Calculated properties

At the r2SCAN+rVV10 level, ScZr7N8 [P-6m2] shows a formation enthalpy of -1.99 eV/atom.

At the r2SCAN+rVV10 level, FeCrO2(OH)2 [R3m, no. 160] shows a total magnetic moment per atom of 0.00 μ_B/atom.

At the r2SCAN level, B3 beryllium telluride shows a r2SCAN full-QHA average linear CTE at 300 K of 8.6 ppm/K and a percentage of the positive CTE contribution offset by negative-Grüneisen modes at 300 K (r2SCAN) of 0.00 %. In the lab, it shows a linear thermal expansion coefficient of 7.66 10⁻⁶/K (300 K, handbook value).

According to HSE06, YCuZnAs2 [P3m1, no. 156] has a calculated band-gap energy of 0.55 eV.

At the r2SCAN level, the fluorite-type AuGa2 (100) surface shows a work function Φ of 4.62 eV.

At the HSEsol level, AgAuI2 [Ibam] shows a calculated lowest direct bandgap of 2.70 eV, a calculated energy gap including spin-orbit interaction of 2.51 eV, a theoretical density of 6.42 g/cm³ and a formation energy with respect to competing phases of 17 meV per atom.

According to r2SCAN, the YTcRu (001) surface [Amm2, no. 38] has a surface energy per unit area of 1.97 J m-2.

According to r2SCAN+rVV10, indium(II) sulfide (InS) [P63mc, no. 186] has an ε(0) of 8.9.

According to a model fitted to full electron-phonon transport (PBEsol, on bands fitted to HSE06's, with spin-orbit coupling), tetraarsenic trisulfide (As4S3) [P21/m, no. 11] (carriers: holes) has a maximum p-type power factor (direction-averaged, from a model fitted to full matrix elements) of 3.9 μW/(cm K²).

At the strained cells' stresses (r2SCAN+rVV10) level, Hg2W3MoSe8 [P-3m1, no. 164] (temperature: 600, carriers: electrons, doping: 19) shows a longitudinal (P-wave) modulus fed into AMSET of 80 GPa.

At the r2SCAN level, IrSbSe [Pmn21] shows an incompressibility of 136 GPa.

According to LDA against the same mixture relaxed again, Ba2SrC6F5 [P-6m2, no. 187] (compare: mixture) has a formation energy with respect to competing phases (LDA) of 30 meV per atom.

At the r2SCAN level, SrNi2Ge [Pmmn, no. 59] shows a rigidity modulus of 31 GPa and an E-modulus of 81 GPa.

According to r2SCAN, ZnGeTeO6 [P321] has a total magnetic moment per atom of 0.00 μ_B/atom.

According to r2SCAN+U, Na3Ag4Fe2Cr3O16 [Cm] has an average volume per atom of 12.5 Å^3/atom.

According to HSE06, chalcopyrite ZnGeAs2 [I-42d] has a calculated band-gap energy of 0.98 eV. In experiments on ZnGeAs2 (I-42d), the band gap is 1.15 eV.

At the B3LYP level, Li2AlBTe4 [Pc, no. 7] shows a calculated band-gap energy of 3.04 eV.

At the r2SCAN+rVV10 level, the MgBr2·6H2O (11-1) surface [C2/m, no. 12] (remark: perhaps lowered by a distortion) shows a surface energy per unit area of 0.24 J m-2.

At the r2SCAN, for the best-conducting or the mean polarisation level, Li3CuS8 [Pc, no. 7] (remark: above a zero of ε1 at 1.36 eV that is too damped to count) shows a lowest plasmon energy ħω_p (highest-conductivity or averaged polarization) of 19.93 eV.

At the Boltzmann equation in r2SCAN level, BaCu2O4 [Fmmm, no. 69] (temperature: 300) shows an average κL at 300 K (BTE, r2SCAN) of 14.07 W m⁻¹ K⁻¹, a lattice thermal conductivity along the least conductive direction at 300 K (r2SCAN) of 4.05 W m⁻¹ K⁻¹, a κL,max/κL,min (r2SCAN, 300 K) of 7.9, a mean phonon Γ/ω (r2SCAN, 300 K) of 1.4 % and a fractional contribution of intermode tunnelling to κph at T = 300 K from the phonon Boltzmann equation in r2SCAN of 2.51 %.

According to PBEsol, CsLiSi2Te3 [R3, no. 146] has a calculated lowest direct bandgap of 1.57 eV and a calculated energy gap including spin-orbit interaction of 1.27 eV.

According to r2SCAN, In5GaSn [Pbcm, no. 57] has a total magnetic moment per atom of 0.00 μ_B/atom.

According to r2SCAN+rVV10, LiAsSe2 [Cc] has a calculated band-gap energy of 0.78 eV. As measured, it has a band gap of 1.06 eV (powder).

According to r2SCAN, Li5Sc4TaIr4HgSn5 [I-4, no. 82] has a formation enthalpy of -0.71 eV/atom.

According to r2SCAN+U, harmonic, potassium tetratitanate (K2Ti4O9) [C2/c, no. 15] has a lowest ω_opt(Γ) (r2SCAN+U, < 0 if imaginary) of 45 cm-1, an ω_max(Γ) (r2SCAN+U, no LO-TO splitting) of 884 cm-1, a minimum phonon frequency over cell-doubling q-points calculated with r2SCAN+U (negative values indicate imaginary modes) of 11 cm-1, a r2SCAN+U most negative phonon frequency (0 if no imaginary modes) of 0 cm-1, a highest r2SCAN+U phonon frequency of 905 cm-1 and a r²SCAN+U mean phonon frequency ⟨ω⟩ of 364 cm-1.

At the r2SCAN+rVV10 level, Si3C2 [I41/amd, no. 141] shows an incompressibility of 187 GPa.

At the HSE06 level, MnFeTi2O6 [R3, no. 146] shows a largest atomic magnetic moment of 4.15 Bohr magnetons, a saturation magnetic polarisation Js of 0.11 T and a ferromagnetic stabilization energy relative to the lowest competing magnetic order of -28 meV per magnetic atom.

According to r2SCAN, ScTiTe2 [P-3m1, no. 164] has a formation enthalpy of -1.07 eV/atom.

According to r2SCAN+rVV10, Rb6Ba2Pd [P-3m1, no. 164] has a rigidity modulus of 2 GPa and an E-modulus of 5 GPa.

At the r2SCAN level, Al5Ge3 [Pmma, no. 51] shows a rigidity modulus of 41 GPa and an E-modulus of 105 GPa.

At the Boltzmann equation in r2SCAN level, Zn3BeSe4 [P-43m, no. 215] shows a fractional contribution of intermode tunnelling to κph at T = 300 K from the phonon Boltzmann equation in r2SCAN of 0.95 %, a r2SCAN Boltzmann-transport lattice thermal conductivity anisotropy (highest/lowest direction) at 300 K of 1.00, a lattice thermal conductivity along the least conductive direction at 300 K (r2SCAN) of 16.0 W m⁻¹ K⁻¹, a r2SCAN BTE mode-averaged phonon linewidth normalized by frequency at 300 K of 0.67 % and an average κL at 300 K (BTE, r2SCAN) of 15.97 W m⁻¹ K⁻¹.

At the r2SCAN+rVV10 level, the TlCu3In6SiTe13 (101) surface [P1, no. 1] (remark: may be polar) shows a surface energy per unit area of 0.43 J m-2.